Computed values

formula  symmetry  lab value  theory  shear modulus [GPa]  Young's modulus [GPa]
ruthenium tungsten silicide Ru2WSi  P4/mmm, tetragonal  -  DFT-r2SCAN  159  408
chromium silicide Cr3Si  Pm-3n, cubic  shear modulus 137 GPa, Young's modulus 342 GPa (single crystal, Voigt-Reuss mean of ultrasonic elastic constants)  DFT-PBEsol  167  415
MnAgPO4  P-1, triclinic  -  r²SCAN+U  28  76
platinum germanide Pt2Ge5  C2/c, monoclinic  -  DFT-r2SCAN  55  143